Computed values

O$_{3}$Sc$_{2}$ in C2/m, monoclinic
functional: WC
volume: 11.9 Å^3/atom
expt.: O3Sc2 (Ia-3): volume = 11.96 Å³/atom (diffraction)

L10 MnPd in P4/mmm, tetragonal
functional: PBE
remark: not the ground state
incompressibility: 134 GPa

Al$_{3}$Ga$_{5}$Se$_{8}$ in P3m1, trigonal
functional: PBE+D3(BJ)
E$_{form}$: -0.60 eV atom⁻¹

BiHfKO$_{6}$Sr in F$\bar{4}$3m, cubic
functional: HSE06@PBE
calculated E$_{gap}$: 3.29 eV

MoPt$_{4}$Ti in F$\bar{4}$3m, cubic
functional: PBE
remark: doubtful: it includes the strain energy of another functional's geometry
E$_{form}$: -0.12 eV atom⁻¹

Se$_{3}$TeW$_{2}$ in Imm2, orthorhombic, Imm2 ordering, 29% unlike pairs
functional: optB88-vdW
E − E(Imm2 order, 36% unlike pairs): 0.156 meV per atom

Co$_{2}$Si$_{2}$TiV in Pmn2$_{1}$, orthorhombic, +1.5% biaxial strain in (001), no Poisson relaxation
functional: PET-MAD-S 1.6 (machine-learned potential)
strain energy: 7.089 meV per atom
mean in-plane stress (negative in compression): 5.984 GPa

Bi2Te3-type In2Te3 in R-3m, +2.4% biaxial strain in the (0001) plane
functional: PBE+D3(BJ)
out-of-plane strain normal to (0001): -2.617 %

Ga$_{2}$GeS$_{4}$ in I$\bar{4}$m2, tetragonal
functional: PBEsol
E$_{form}$: -0.40 eV atom⁻¹

WMoS4 in R3m, +3% uniaxial strain along [1-100]
functional: PBE+D3(BJ)
m$_{e}$*: 0.65 mₑ

HInO$_{2}$ in Pmn2$_{1}$, orthorhombic, -1.2% (001) biaxial strain
functional: r2SCAN+D4
remark: doubtful
direction-averaged hole mass m$_{h}$ (harmonic mean): 1.405 mₑ

Se$_{6}$TeW in R$\bar{3}$, rhombohedral
functional: PET-OMAD-S (machine-learned potential)
polycrystalline shear modulus in the Voigt-Reuss-Hill approximation: 17.68 GPa
modulus of elasticity (Hill average): 47.14 GPa
elastic stiffness coefficient c$_{11}$: 56.16 GPa
elastic stiffness coefficient c$_{12}$: 32.70 GPa
elastic stiffness coefficient c$_{13}$: 44.34 GPa
elastic stiffness coefficient c$_{33}$: 91.48 GPa

CsMgRbSe$_{2}$ in P$\bar{4}$m2, tetragonal
functional: PBEsol
wavenumber of the lowest-lying optical phonon at the Brillouin zone centre (negative if imaginary): 46.32 cm-1
average electronic part of the relative permittivity: 4.675
mean long-wavelength refractive index: 2.162

Sc3Co2Ge3 in Cmcm
functional: r2SCAN
lattice parameter a: 4.009 angstrom
cell parameter along the b axis: 9.853 angstrom
c: 13.22 angstrom
crystallographic density D$_{x}$: 5.986 g/cc
⟨d$_{NN}$⟩: 2.509 angstrom
shortest bond length from Ge to its first coordination sphere: 2.304 angstrom
expt.: a = 4.078, b = 9.93, c = 13.243 Å (diffraction, on the paper's own axes)

B$_{5}$In$_{3}$N$_{8}$ in P3m1, trigonal
functional: PET-OMat-S (machine-learned potential)
remark: doubtful: it includes the strain energy of another functional's geometry
E$_{form}$: 0.16 eV atom⁻¹

W2S3Se in P-6m2, P-6m2 order with 20% unlike pairs
functional: MACE-MPA-0+D3(BJ) (machine-learned potential)
E$_{form}$: -0.85 eV atom⁻¹

CaO$_{5}$Ti$_{2}$ in Pmmn, orthorhombic, external pressure of 5 GPa
functional: GFN1-xTB (tight binding)
remark: doubtful: it relaxed to a cell whose proportions differ from the given one's by over 8%
calculated E$_{gap}$: 1.21 eV

Al$_{3}$InO$_{6}$ in Cm, monoclinic, +1.6% (001) biaxial strain
functional: HSE06@PBE
calculated E$_{gap}$: 4.92 eV

HfO$_{8}$Si$_{3}$ in P$\bar{4}$m2, tetragonal, external pressure of 12 GPa
functional: PBE0@PBE
calculated E$_{gap}$: 6.77 eV

PbSnSTe in Pmm2
functional: LDA
wavenumber of the lowest-lying optical phonon at the Brillouin zone centre (negative if imaginary): -33.18 cm-1

O$_{9}$Pb$_{3}$Sn$_{2}$Zr in P$\bar{3}$m1, trigonal
functional: r2SCAN+rVV10
m$_{e}$*: 0.31 mₑ

CoHfNiRu in F$\bar{4}$3m, cubic, with the lattice vectors of TiRuCoNi
functional: r2SCAN
total magnetic moment per atom: 0.68 μB per atom

PbSi in Fm$\bar{3}$m, cubic
functional: r2SCAN
remark: doubtful: it includes the strain energy of another functional's geometry
E$_{form}$: 0.57 eV atom⁻¹

AlAsInSb in Pmm2, orthorhombic, +1.5% (100) biaxial strain
functional: r2SCAN+D3(BJ)
volume: 28.9 Å^3/atom

CSi$_{6}$ in R3m, rhombohedral, uniaxial strain ∥ [11$\bar{2}$0]: -0.75%
functional: PET-OMat-S (machine-learned potential)
volume: 17.3 Å^3/atom

Mo$_{2}$Nb in P$\bar{3}$m1, trigonal
functional: r2SCAN+rVV10
density of electronic states g(E) within roughly 0.2 eV on either side of the Fermi level: 0.514 states/eV per atom

Ba$_{2}$O$_{6}$SnZr in P4/mmm, tetragonal
functional: PBE
m$_{e}$*: 0.32 mₑ

Al5BN6 in R3, -0.5% biaxial strain in the (0001) plane
functional: PBE0@PBE
calculated E$_{gap}$: 6.54 eV

C$_{5}$Hf$_{2}$Ta$_{3}$ in C2/m, monoclinic
functional: PBE
volume: 11.7 Å^3/atom

cubic Br$_{3}$CsSn, +2.4% biaxial strain in (001), no Poisson relaxation
functional: CHGNet 0.3.0 (machine-learned potential)
strain energy: 5.194 meV per atom
mean in-plane stress (negative in compression): 0.784 GPa

C$_{2}$MoZr in P6$_{3}$mc, hexagonal, external pressure of 6 GPa
functional: revPBE
remark: doubtful
DOS at the Fermi level: 0.563 states/eV per atom

InN$_{4}$Sc$_{3}$ in C2/m, monoclinic, C2/m ordering, 38% unlike pairs
functional: PET-MAD-S 1.6 (machine-learned potential)
volume: 11.6 Å^3/atom